Crystal; Space group; System; Functional; Result; expt.
Al4P3As; Amm2, No. 38; -; DFT-r2SCAN; "length of lattice vector a 3.906 angstrom; lattice constant b 7.810 angstrom; unit cell dimension c 11.04 angstrom; ρ 2.719 g cm⁻³; mean nearest-neighbour distance 2.379 angstrom; minimum first-shell coordination distance d_min of Al 2.366 angstrom"; -
Rh7Ga; Fm-3m, No. 225; -; DFT-r2SCAN; "length of lattice vector a 7.598 angstrom; ρ 11.96 g cm⁻³; mean nearest-neighbour distance 2.686 angstrom"; -
SrRhAl6; P4/mmm; -; DFT-r2SCAN; "length of lattice vector a 4.293 angstrom; unit cell dimension c 8.563 angstrom; ρ 3.709 g cm⁻³; mean nearest-neighbour distance 2.645 angstrom"; -
TiGeTe; P4/nmm, No. 129; -; DFT-PBEsol; "length of lattice vector a 3.732 angstrom; unit cell dimension c 8.090 angstrom; ρ 7.311 g cm⁻³; mean nearest-neighbour distance 2.738 angstrom; mean separation ⟨d⟩ between germanium and its 8 closest neighbors 2.689 angstrom"; -
Ba2ScBiO6; R-3, No. 148; biaxial ε∥ = -1%, (0001) plane; DFT-PBEsol; "length of lattice vector a 5.845 angstrom; unit cell dimension c 14.53 angstrom; ρ 7.237 g cm⁻³; mean nearest-neighbour distance 2.220 angstrom; minimum first-shell coordination distance d_min of Bi 2.089 angstrom; longest center-to-vertex distance in the Bi coordination polyhedron 2.089 angstrom"; -
HfPtS2Se2; P-3m1, No. 164; -; r2SCAN+D3(BJ); "length of lattice vector a 3.663 angstrom; unit cell dimension c 11.52 angstrom; ρ 7.392 g cm⁻³; mean nearest-neighbour distance 2.524 angstrom"; -
face-centered cubic ruthenium; -; -; DFT-PBEsol; "length of lattice vector a 3.768 angstrom; ρ 12.55 g cm⁻³; mean nearest-neighbour distance 2.665 angstrom; mean separation ⟨d⟩ between ruthenium and its 12 closest neighbors 2.665 angstrom"; Ru (hexagonal, P63/mmc): density = 12.41 g/cm³ (293 K)
MgGeS2; P63mc; -; r2SCAN+rVV10; "length of lattice vector a 3.834 angstrom; unit cell dimension c 14.21 angstrom; ρ 2.958 g cm⁻³; mean nearest-neighbour distance 2.461 angstrom"; -
Hf3ZrSe8; P-3m1, No. 164; at 1 gigapascals; r2SCAN+rVV10; "length of lattice vector a 3.743 angstrom; unit cell dimension c 24.31 angstrom; ρ 7.083 g cm⁻³; mean nearest-neighbour distance 2.667 angstrom; minimum first-shell coordination distance d_min of Hf 2.663 angstrom; longest center-to-vertex distance in the Hf coordination polyhedron 2.664 angstrom"; -
α-PbO2; Pbcn; +0.5% uniaxial strain along [100]; DFT-r2SCAN; "length of lattice vector a 5.071 angstrom; lattice constant b 5.934 angstrom; unit cell dimension c 5.468 angstrom; ρ 9.657 g cm⁻³; mean nearest-neighbour distance 2.137 angstrom; minimum first-shell coordination distance d_min of O 2.137 angstrom"; "PbO2 (Pbcn): a = 4.947, b = 5.951, c = 5.497 Å (diffraction, on the paper's own axes); unstrained PbO2 (α, Pbcn): density = 9530 kg/m³"
ZrPd2O6; P-31m, No. 162; -; DFT-r2SCAN; "length of lattice vector a 5.092 angstrom; unit cell dimension c 4.529 angstrom; ρ 6.531 g cm⁻³; mean nearest-neighbour distance 2.002 angstrom; minimum first-shell coordination distance d_min of Pd 1.989 angstrom; longest center-to-vertex distance in the Pd coordination polyhedron 1.989 angstrom"; -
Ta2PtPd; Cmmm; +1% biaxial strain in the (001) plane; DFT-r2SCAN; "length of lattice vector a 5.670 angstrom; lattice constant b 8.277 angstrom; unit cell dimension c 2.781 angstrom; ρ 16.88 g cm⁻³; mean nearest-neighbour distance 2.781 angstrom; minimum first-shell coordination distance d_min of Pt 2.781 angstrom"; -
ZnSiN2; I-42d; -1% biaxial strain in the (001) plane; DFT-r2SCAN; "length of lattice vector a 4.399 angstrom; unit cell dimension c 8.389 angstrom; ρ 4.969 g cm⁻³; mean nearest-neighbour distance 1.815 angstrom; minimum first-shell coordination distance d_min of N 1.743 angstrom; longest center-to-vertex distance in the N coordination polyhedron 1.743 angstrom"; -
V5Co; P2/m, No. 10; -; DFT-r2SCAN; "length of lattice vector a 2.945 angstrom; lattice constant b 4.144 angstrom; unit cell dimension c 6.345 angstrom; ρ 6.914 g cm⁻³; mean nearest-neighbour distance 2.507 angstrom; mean separation ⟨d⟩ between cobalt and its 8 closest neighbors 2.519 angstrom"; -
BS (boron monosulfide); P-3m1, No. 164; -; r2SCAN+D3(BJ); "length of lattice vector a 3.044 angstrom; unit cell dimension c 6.870 angstrom; ρ 2.583 g cm⁻³; mean nearest-neighbour distance 1.820 angstrom"; -
NaPdPS4; I4/mcm, No. 140; -; DFT-r2SCAN; "length of lattice vector a 7.350 angstrom; unit cell dimension c 12.36 angstrom; ρ 2.871 g cm⁻³; mean nearest-neighbour distance 2.245 angstrom; mean separation ⟨d⟩ between palladium and its 4 closest neighbors 2.341 angstrom"; a = 7.307, c = 12.231 Å (diffraction)